DFT results

PET-MAD-S 1.6+D3(BJ) (machine-learned potential) run on Sb2S3 (antimony sulfide) (R-3m) finished: cell volume per atom = 24.0 Å3/atom; vs experiment: Sb2S3 (Pnma): volume 24.33 Å³/atom (225 K, diffraction)
DFT (PBE) run on TaMoN2 (P3m1), Va_Ta[0] center (site 1 of 2), 32-atom host supercell, chemical potentials taken from the elemental phases finished: formation enthalpy = 3.15 eV